| Formula | Symmetry | System | experiment | Functional | Remark | Highest Γ-point phonon frequency [cm⁻¹] |
|---|---|---|---|---|---|---|
| ZB indium phosphide | - | strained +1.8% in shear between [001] and [110] | unstrained InP (zinc blende, F-43m): highest zone-centre phonon = 305 cm⁻¹ (single crystal, 300 K, Raman scattering) | PBEsol | without LO-TO splitting | 297 |
| NiAu2CuSn2 | Immm | at 8 GPa | - | PET-OMat-S (machine-learned potential) | without LO-TO splitting | 207 |